Calculated properties

| crystal | symmetry | system | experimental value | method | volume [Å³ per atom] |
|---|---|---|---|---|---|
| Pd2AuCu | P4/mmm, tetragonal | - | - | HSE06 | 15.0 |
| TiSi2C3 | Pmm2, orthorhombic | - | - | PBEsol | 11.2 |
| N2H8AtCl | F-43m, cubic | at 3 GPa | - | PBEsol+SOC | 10.4 |
| InGa3TeSe2S | Cm, monoclinic | - | - | SevenNet-0+D3(BJ) (machine-learned potential) | 26.6 |
| MgAg2SiTe4 | I-4 | - | - | HSE06 | 31.4 |
| cinnabar (HgS) | P3221 | +1.6% biaxial strain in the (11-20) plane | unstrained HgS (P3221): volume = 23.55 Å³/atom (diffraction) | r2SCAN+D3(BJ) | 24.6 |
| MgCdZn3Te5 | Imm2, orthorhombic | - | - | LDA | 29.3 |
| chromium tetraboride | Immm, orthorhombic | +1.6% biaxial strain in the (001) plane | unstrained CrB4 (Immm): volume = 7.45 Å³/atom (diffraction) | PBEsol | 7.5 |